First-principles data

crystal, space group, case, theory, theoretical smallest valence-to-conduction band gap at the same k-point [eV], observed
rutile-type ZrO2, -, -, PW91, 3.570, "ZrO2 (monoclinic, P21/c): smallest direct gap = 5.3 eV (electron energy loss spectroscopy)"
trigonal ordered InSe0.5S0.5, P-3m1, -, PBEsol+D3(BJ), 0.462, -
zinc-blende GaAs, F-43m, "(110) surface, 16.0 Å film", HSE06@PBE, 1.507, "bulk GaAs (cubic, F-43m): band gap = 1.4 eV (298 K)"
tetragonal ordered Hf0.5Ti0.5O2(100) surface, I-4m2, 3.9 Å film, DFT-LDA, 4.050, -